According to DFT (PBEsol), NaYIr5Ag5 (space group Cmm2, #35) (pressurized to 12 GPa) has a theoretical band gap of 0.00 eV. At the DFT (PBEsol) level, SrSn2As2 (space group R-3m, #166) (using the NaSn2As2 cell parameters) shows a theoretical band gap of 0.00 eV. At the DFT (PBEsol) level, Sr2HfSnO6 (space group I4/m, #87) shows a theoretical band gap of 4.15 eV. In the lab, MgSiN2 (wurtzite-type superstructure, orthorhombic, Pna21) shows a band gap of 5.6 eV (powder, X-ray absorption and emission spectroscopy). According to GW (G0W0 from PBE), MgSiN2 (space group P3m1) has a theoretical band gap of 3.01 eV. In experiments on SrNi2Ge2 (ThCr2Si2 type, I4/mmm) at ambient pressure, the band gap is 0 eV (a metal, no gap). At the AM05 level, SrNi2Ge2 (space group I4/mmm) (at 3 GPa) shows a theoretical band gap of 0.00 eV. According to hybrid DFT (HSE06), BaSrZrTiO6 (space group Pmm2, #25) (-2.4% [001] uniaxial strain) has a theoretical band gap of 3.76 eV. At the DFT (PBEsol) level, V3Cu3Sn2 (space group P-6m2, #187) (using the Mn3Cu3Sn2 cell parameters) shows a theoretical band gap of 0.00 eV. At the DFT (r2SCAN) level, Hf3Zr2TiN6 (space group C2/m, #12) shows a theoretical band gap of 0.00 eV. At the DFT (r2SCAN) level, In2Al5PAs6 (space group Cm) shows a theoretical band gap of 1.64 eV. At the DFT (PBE) level, Hf3SnS8 (space group I-42m, #121) shows a theoretical band gap of 0.97 eV. As measured, unstrained CaF2 (Fm-3m) has a band gap of 12.2 eV. At the PBE0@PBE level, fluorite calcium fluoride (uniaxially strained by +1.5% along [110], zero transverse strain) shows a theoretical band gap of 10.11 eV. At the rVV10 level, Sn3PbSeS3 (space group P4/mmm, #123) shows a theoretical band gap of 0.00 eV. According to GW (G0W0 from PBE), HfPtSe4 (space group P2/m, #10) has a theoretical band gap of 0.81 eV. According to HSE06@PBE, ZrCl4 (zirconium tetrachloride) (space group P2/c, #13) (+1.2% [100] uniaxial strain) has a theoretical band gap of 5.17 eV. When unstrained BiTaO4 (P-1) is measured, the band gap is 2.77 eV (powder, UV-visible diffuse reflectance). At the DFT (PBEsol) level, BiTaO4 (space group I41/amd) (-1% uniaxial strain along [001]) shows a theoretical band gap of 2.83 eV. According to HSE06@PBE, Li2TaNbO6 (space group R3, #146) (+4.5% [1-100] uniaxial strain) has a theoretical band gap of 5.28 eV. According to r2SCAN+rVV10, LiCuCl2 (space group P4/mmm, #123) has a theoretical band gap of 0.93 eV. As measured, CdIn2Se4 (P-42m) has a band gap of 1.55 eV (photocurrent spectral response in a photoelectrochemical cell). At the B3LYP level, CdIn2Se4 (cadmium indium selenide) (space group I-42m, #121) shows a theoretical band gap of 1.82 eV. At the DFT (PBE) level, WGeSi (space group Cm, #8) (uniaxially strained by +1.6% along [001], zero transverse strain) shows a theoretical band gap of 0.00 eV. At the GLLB-SC level, Au2O3 (gold(III) oxide) (space group Fdd2, #43) shows a theoretical band gap of 1.98 eV. According to DFT (PBEsol), Mg4CdZnO6 (space group P-3m1, #164) (-2% [11-20] uniaxial strain) has a theoretical band gap of 2.12 eV. According to DFT (PBE), Ti2W2AlC3 (space group P3m1, #156) (biaxial ε∥ = +1%, (0001) plane) has a theoretical band gap of 0.00 eV. At the DFT (PBEsol) level, Pb4Se3Te (space group C2/m) (+1.5% biaxial strain in the (100) plane, other dimensions held) shows a theoretical band gap of 0.30 eV. According to DFT (LDA), LaScN2 (space group P4/mmm, #123) (using the LaLuN2 cell parameters) has a theoretical band gap of 0.00 eV. In experiments on GaTe0.5Se0.5 (alloy, monoclinic, C2/m), the band gap is 1.8 eV (nanostructure, photoluminescence). At the PBE+D3(BJ) level, Ga2TeSe (space group P3m1, #156) (+1.6% [11-20] uniaxial strain) (remark: doubtful: the gap is so narrow that the bands may be crossed or inverted) shows a theoretical band gap of 0.12 eV. According to PBE+D3(BJ), Zn2Hg2S3Se (space group Pmm2, #25) (-0.8% [100] uniaxial strain) has a theoretical band gap of 0.29 eV. At the HSE06@PBE level, TaSbO5 (space group Pm, #6) shows a theoretical band gap of 2.71 eV. Experiment gives unstrained Sn4SSe3 (alloy, Pnma) a band gap of 0.99 eV (77 K). According to DFT (PBEsol), Sn4SSe3 (space group P4/mmm, #123) (using the Pb4SSe3 cell parameters) has a theoretical band gap of 0.00 eV. According to GW (G0W0 from LDA), Al2GaP2As (space group P3m1, #156) (+2% [11-20] uniaxial strain) has a theoretical band gap of 1.33 eV. According to GW (G0W0 from PBE), SnPtS4 (space group P-3m1) has a theoretical band gap of 1.29 eV. Experimentally, unstrained Hf3Ge2 (P4/mbm) has a band gap of 0 eV (metallic, no gap). According to DFT (r2SCAN), Hf3Ge2 (space group P4/mbm, #127) (+2.4% [110] uniaxial strain) has a theoretical band gap of 0.00 eV. According to HSE06@PBE, SrI2 (space group Fm-3m) (+3% biaxial strain in the (001) plane) has a theoretical band gap of 3.93 eV.